{"compound": "Cd3HgS2Se2", "space_group": "Pmm2", "method": "r²SCAN", "calculated widest DOS gap near the Fermi level E_F [eV]": 0.703, "calculated HOMO-LUMO gap [eV]": 0.703}
{"compound": "FeCoNi", "space_group": "I4mm", "system": "(100) surface, 3.7 Å film", "method": "GGA-PBEsol", "magnetic moment per atom [μB per atom]": 1.75}
{"compound": "intermetallic NbW2 (100)", "space_group": "Fmmm", "system": "thickness t = 4.8 Å", "method": "GGA-PBE", "work function Φ [eV]": 3.94}
{"compound": "InTe", "space_group": "R3m", "system": "sheet, 1 layer", "method": "r2SCAN+D3(BJ)", "calculated energy band gap [eV]": 1.96, "experimental value": "InTe (P63/mmc): band gap 2.1 eV (film, 1 layer, scanning tunnelling spectroscopy)"}
{"compound": "beta-SrSi2", "space_group": "I41/amd", "method": "rev-vdW-DF2", "remark": "doubtful: it includes the strain energy of another functional's geometry", "E_form [eV/atom]": -0.41, "experimental value": "formation enthalpy -120.9 kJ/mol (298 K, Knudsen effusion mass spectrometry and weight loss)"}
{"compound": "intermetallic NbNiAl2 (100)", "space_group": "I-4m2", "system": "thickness t = 5.7 Å", "method": "r²SCAN", "near-Fermi-level density of states (DOS, window half-width ≈ 0.2 eV) [states/eV per atom]": 0.655}
{"compound": "MgZrO3 (magnesium zirconium oxide)", "space_group": "R-3", "method": "GGA-PBE", "density ρ [g/cc]": 4.576, "a [Å]": 5.370, "average bond length from Zr to its 6 closest atoms [Å]": 2.130}
{"compound": "Pb2ZrTiO6", "space_group": "Pmm2", "system": "P substituting for O (next to 2 Zr), 8.33% P", "method": "GGA-PBE", "remark": "doubtful", "M_tot per cell [μ_B]": 0.957}
{"compound": "Bi2Br3I3", "space_group": "Cm", "system": "sheet, 2 layers", "method": "PBE0@PBE", "calculated smallest direct gap [eV]": 3.958}
{"compound": "AlB4N3P2", "space_group": "Cm", "system": "point defect v_N^0 (site 2 of 3), 30-atom supercell", "method": "GGA-PBE", "near-Fermi-level density of states (DOS, window half-width ≈ 0.4 eV) [states/eV per atom]": 0.132}
{"compound": "alpha-ZrSi", "space_group": "Pnma", "method": "GGA-PBE", "near-Fermi-level density of states (DOS, window half-width ≈ 0.2 eV) [states/eV per atom]": 0.253}
{"compound": "Ga4N2PAs", "space_group": "P3m1", "system": "point defect v_N^0 (site 2 of 2), relative to the pure elements, supercell of 32 atoms", "method": "GGA-PBEsol", "remark": "doubtful: it includes the strain energy of another functional's geometry", "formation enthalpy [eV]": 2.00}